First-principles data

A neutral Te-on-Pt antisite in Pt3SeTe5 (space group P31m) (27-atom cell, from the pure elements) was studied in revTPSS (remark: doubtful: it includes the strain energy of another functional's geometry), where its formation energy equals 1.6 eV.
Within r²SCAN, a (0001) slab of Zr3In (~10 Å thick) is found to have a density of states within about 0.2 eV of the Fermi level of 1.435 states/eV per atom.
Within HSE06, monoclinic Rh4CoNi5 (space group C2/m) is found to have a computed band gap of 0.0 eV.
Within r²SCAN, the C_O defect in LiNbO3-type ZnSnO3 (space group R3c) (1-in-24 replacement) is found to have a net spin moment of the cell of 2 μB and a largest spin moment on one atom of 1.081 μB.
Within r²SCAN, hexagonal MnCoGe (space group P-62m) (remark: doubtful: it relaxed to a cell whose proportions differ from the given one's by over 8%) is found to have a transverse speed of sound in a polycrystal of 2.707 km/s and an elastic Debye temperature of 382.4 K.
The (10-10) surface of In2Au2Sn (space group P-3m1) (11.9 Å film) was studied in rev-vdW-DF2, where its work function equals 4.4 eV.
Within r²SCAN+D3(BJ)+SOC, monoclinic Ge2Si5C (space group Cm) is found to have a density of states within about 0.2 eV of the Fermi level of 0.027 states/eV per atom.
When ScAu (Pm-3m) is measured, the volume is 19.14 Å³/atom (diffraction). Within PET-MAD-S 1.6 (machine-learned potential), CsCl-type ScAu is found to have a volume of 20 Å³/atom.